{"formula": "Ca3NbFe2S9", "sg": "P-3m1", "xc": "hybrid DFT (HSE06)", "calculated electronic band gap [eV]": 0.00}
{"formula": "Pb3CdSe2Te2", "sg": "R-3m", "case": "-0.75% equibiaxial strain in (11-20)", "xc": "hybrid DFT (HSE06)", "calculated minimum direct band gap [eV]": 1.199}
{"formula": "Au6Sn5", "sg": "C2/c", "xc": "hybrid DFT (HSE06)", "atomic volume [Å3/atom]": 22.5}
{"formula": "PtZn2Sn", "sg": "P6_3/mmc", "xc": "DFT (PBEsol)", "formation energy from the elements [eV atom⁻¹]": -0.22}
{"formula": "VMn3Pd12", "sg": "P4/mmm", "xc": "SevenNet-0 (machine-learned potential)", "minimum optical phonon frequency ω_min at the Γ point (imaginary modes negative) [cm-1]": 46.67}
{"formula": "ordered Ba0.5Sr0.5Te", "sg": "P4/mmm", "xc": "RPA@r2SCAN", "formation energy from the elements [eV atom⁻¹]": -2.04}
{"formula": "Cr7Ge", "sg": "Pm-3", "case": "-1% equibiaxial strain in (111)", "xc": "HISS", "density of states within about 0.2 eV of the Fermi energy [states/eV per atom]": 0.458, "E_strain [meV atom⁻¹]": 1.186, "mean in-plane normal stress in the tension-positive convention [GPa]": -1.835}
{"formula": "ScTaRu", "sg": "Pmmm", "case": "in the HfScRu lattice", "xc": "DFT (r2SCAN)", "density of states within about 0.4 eV of the Fermi energy [states/eV per atom]": 0.740}
{"formula": "Al4B3P3As4", "sg": "R3m", "xc": "AK13", "calculated minimum direct band gap [eV]": 0.871}
{"formula": "kesterite Cu2ZnSiS4", "sg": "I-4", "xc": "HSE12s", "calculated minimum direct band gap [eV]": 3.294, "isotropic shear modulus μ (Hill approximation) [GPa]": 35.58, "polycrystalline Young's modulus (Hill) [GPa]": 92.44, "c11 [GPa]": 106.3, "c12 [GPa]": 57.74, "c13 [GPa]": 63.35, "observed": "Cu2ZnSiS4 (wurtz-stannite, Pmn21): smallest direct gap = 3.48 eV (single crystal, E parallel to c, extrapolated to 0 K, piezoreflectance)"}
{"formula": "ordered Mg0.25Cd0.5Zn0.25Te", "sg": "R3m", "case": "ordering with R3m symmetry, 20% of pairs unlike", "xc": "DFT (LDA)", "remark": "doubtful: it includes the strain energy of another functional's geometry", "formation energy from the elements [eV atom⁻¹]": -0.39}
{"formula": "Pd9AgBi2", "sg": "P4/mmm", "case": "pressure: 2 GPa", "xc": "DFT (r2SCAN)", "atomic volume [Å3/atom]": 16.4}
{"formula": "LiIn5S4Se4", "sg": "P-42m", "xc": "hybrid DFT (HSE06)", "calculated electronic band gap [eV]": 2.13}
{"formula": "BiSbO2Se", "sg": "Cmmm", "case": "-1.5% equibiaxial strain in (001)", "xc": "hybrid DFT (HSE06)", "calculated minimum direct band gap [eV]": 1.622}
{"formula": "cubic Laves phase ScNi2", "xc": "SevenNet-l3i5 (machine-learned potential)", "minimum optical phonon frequency ω_min at the Γ point (imaginary modes negative) [cm-1]": 114.3}
{"formula": "Rb2BaCd2S4", "sg": "C2/m", "xc": "hybrid DFT (HSE06)", "Rb-site bond length averaged over the 14 nearest neighbours [Å]": 3.864}
{"formula": "ordered Mg0.5Zn0.5Se0.75Te0.25", "sg": "P3m1", "xc": "DFT (PBEsol)", "effective mass of electrons [m_e]": 0.12}
{"formula": "V4FeIr5", "sg": "P4/mmm", "xc": "TPSS", "atomic volume [Å3/atom]": 13.6}
{"formula": "WRu4", "sg": "I4/m", "xc": "MACE-MPA-0 (machine-learned potential)", "formation energy from the elements [eV atom⁻¹]": 0.06}
{"formula": "ordered In0.25Ga0.5Al0.25Sb", "sg": "Ama2", "xc": "hybrid DFT (HSE06)", "median ħω of optical transitions [eV]": 3.749}
{"formula": "O", "sg": "P42/mnm", "case": "at 4 GPa", "xc": "rev-vdW-DF2", "remark": "doubtful: a reported test of magnetic order or of stability may not show what is said of it", "magnetic moment [μ_B/atom]": 1.00}
{"formula": "CoAsO4", "sg": "Pnc2", "xc": "rev-vdW-DF2", "isotropic shear modulus μ (Hill approximation) [GPa]": 141.9, "polycrystalline Young's modulus (Hill) [GPa]": 351.0, "Poisson's ratio (Voigt–Reuss–Hill average)": 0.237, "longitudinal sound velocity vl (polycrystalline) [km s⁻¹]": 8.236, "vt (polycrystal) [km s⁻¹]": 4.835}
{"formula": "LiLa2FeO6", "sg": "R-3", "case": "-3% biaxial strain in the (11-20) plane, other dimensions held", "xc": "DFT (PBEsol)", "remark": "not the ground state; doubtful", "effective mass of electrons [m_e]": 0.99}
{"formula": "Sb2S3 (antimony(III) sulfide)", "sg": "P2_1/m", "xc": "DFT (PBEsol)", "atomic volume [Å3/atom]": 26.4, "observed": "Sb2S3 (Pnma): volume = 24.38 Å³/atom (293 K, diffraction)"}